Computed values

rock-salt EuTe [Fm-3m, No. 225]; DFT-r2SCAN; v_L: 3.27 km s⁻¹; Debye temperature (Θ_D): 193 K; vs measured: Debye temperature 189 K (single crystal, from elastic constants, from ultrasonic elastic constants at 77.6 K)
B2 ZnTm; r2SCAN+D4; volume per atom: 21.1 Å^3/atom; vs measured: volume 21.70 Å³/atom (diffraction)
tarapacaite (CrK2O4); optB86b-vdW; E_form: -2.19 eV/atom; vs measured: formation enthalpy -1383 kJ/mol (orthorhombic, 298 K)
MnP-type CoP; DFT-PBEsol; spin contribution to the Co magnetic moment: 0.00 μB
CaZn2P2 [P-3m1]; DFT-PBEsol; volume per atom: 18.5 Å^3/atom; vs measured: volume 19.31 Å³/atom (diffraction)
Au2Sc [I4/mmm, No. 139]; vdW-DF3-opt2; E_form: -0.87 eV/atom; vs measured: formation enthalpy -250.2 kJ/mol (high-temperature direct synthesis calorimetry)
cotunnite-type SnCl2 [Pnma]; r2SCAN+D3; unit cell dimension a: 7.894 Å; b-axis lattice constant: 4.306 Å; unit-cell edge length c: 9.394 Å; vs measured: a = 7.793, b = 4.43, c = 9.207 Å (diffraction, on the paper's own axes)
Li2In2GeSe6 [Cc]; vdW-DF-cx; E_form: -0.66 eV/atom
Pb2Nb2O15Se4 [C2/c, No. 15]; RPBE; volume per atom: 17.8 Å^3/atom; vs measured: volume 15.45 Å³/atom (293 K, diffraction)
Ga2MgS4 [C2/c, No. 15]; r2SCAN+D4; volume per atom: 20.7 Å^3/atom; vs measured: volume 20.81 Å³/atom (diffraction)
spinel CdFe2O4 [Fd-3m]; r2SCAN+D3; spin contribution to the Fe magnetic moment: 3.90 μB
AuEuSb [P63/mmc, No. 194]; PBE+D3; volume per atom: 25.5 Å^3/atom; vs measured: volume 26.70 Å³/atom (diffraction)
PdCs2Se8 [I41/acd, No. 142]; DFT-r2SCAN; unit cell dimension a: 15.228 Å; unit-cell edge length c: 13.159 Å
Hg3Tl2Te4 [C2/c, No. 15]; r2SCAN0; calculated E_gap: 2.41 eV; vs measured: optical gap 0.9 eV (at an unstated temperature)
Ba2RbP5O15 [Pc, No. 7]; DFT-HSE06; volume per atom: 15.4 Å^3/atom; vs measured: volume 14.94 Å³/atom (173 K, diffraction)
Cr2Ba3O8 [R-3m, No. 166]; r2SCAN0; E_form: -2.58 eV/atom